[r2SCAN meta-GGA] Nb5Ni4P4(231) surface (#87), spin-unpolarized: surface energy per unit area = 2.12 J/m^2
[r2SCAN+rVV10] ZnP4 (P41212): elongation of the equilibrium crystal habit = 1.092, flatness of the equilibrium crystal habit = 1, area fraction of the dominant facet family in the Wulff shape = 40 %, average surface energy γ_avg of the Wulff particle = 0.80 J/m^2, ΔEf (5 nm particle) = -0.036 eV atom⁻¹, equilibrium crystal shape (ECS) sphericity Ψ = 0.94
[r2SCAN+rVV10] Cd4Te6O13Cl6 (#2): V/N = 17.4 Å³/atom [experiment: volume 17.57 Å³/atom (293 K, diffraction)]
[HSE06, as a correction to r2SCAN+rVV10] ZnIn2GeN4(100) surface (#31) (remark: from the mean of two faces 1.2 eV apart): HSE06 ionisation potential (IP) = 6.15 eV, electron affinity χ calculated with HSE06 = 4.40 eV
[HSE06 with spin-orbit coupling] ordered Cd0.5Zn0.5Te0.25Se0.75 (#5): theoretical bandgap energy = 1.61 eV
[r2SCAN meta-GGA] Rb4OI2 (#139): V/N = 40.4 Å³/atom
[the study of doping limits (r2SCAN+rVV10, against HSE06's band edges)] AgHgSe (#12): p-type Fermi-level pinning energy above the valence-band maximum = 0.18 eV
[r2SCAN meta-GGA] Mn2VGe (Fm-3m): net magnetization = 1.24 μ_B/atom
[r2SCAN+rVV10] MgCdGa(101) surface (#62): WF = 3.75 eV
[r2SCAN meta-GGA] Ti2WIn(210) surface (#225): WF = 3.99 eV
[the study of adsorption in HSE06 (starting from r2SCAN's structures)] La2Pd4Cu3(010) surface (#64): energy of adsorption of CO from the Heyd–Scuseria–Ernzerhof (HSE06) functional = -1.017 eV
[r2SCAN meta-GGA] Y3MgRu2 (P4/mmm): theoretical density = 6.04 g cm⁻³, formation energy ΔEcp relative to the most competing phases = -4 meV atom⁻¹, cohesive energy of the solid = 4.75 eV atom⁻¹, electronic DOS g(EF) = 0.59 per eV per atom
[r2SCAN+rVV10] ordered ZnSnSb0.5P1.5 (#5): E_f = -0.19 eV atom⁻¹
[r2SCAN meta-GGA] Ag16Hg8Ge7WS32 (#1): B0 = 56 GPa
[r2SCAN meta-GGA] Cu15AgAl4 (#123): E_f = -0.13 eV atom⁻¹
[r2SCAN meta-GGA] tricobalt boride (#62): theoretical density = 8.43 g cm⁻³, formation energy ΔEcp relative to the most competing phases = 36 meV atom⁻¹, cohesive energy of the solid = 5.20 eV atom⁻¹, electronic DOS g(EF) = 0.78 per eV per atom [experiment: density 8.131 g/cm³ (X-ray)]
[r2SCAN meta-GGA] BiScSe3 (#11): E_f = -1.17 eV atom⁻¹
[r2SCAN meta-GGA] LaNi2B2 (#15): E_f = -0.48 eV atom⁻¹
[r2SCAN+rVV10] NiC6ON2H4Cl2 (#13): theoretical density = 2.27 g cm⁻³, formation energy ΔEcp relative to the most competing phases = 385 meV atom⁻¹, cohesive energy of the solid = 4.87 eV atom⁻¹
[r2SCAN+rVV10] Ag8Cd3Sn4VSe12S4 (#8) (remark: the magnetic order is undecided): net magnetization = 0.00 μ_B/atom
[r2SCAN meta-GGA] Y4InTe3 (Cmmm): meta-GGA (r2SCAN) adsorption energy for *H = -0.31 eV
[HSEsol] Mg8Hg16Cd7SnS32 (#121): E_f = -0.69 eV atom⁻¹
[r2SCAN+U] LiNiSbO4 (#74): net magnetization = 0.00 μ_B/atom
[the study of a defect (r2SCAN, against HSE06's band edges)] Al4SiC4 (#186), P in an interstitial position: ΔHf of the defect at EF = E_VBM + Eg/2 in its most favorable growth limit = 5.50 eV, midgap interstitial formation energy E_form relative to the elemental phase = 4.40 eV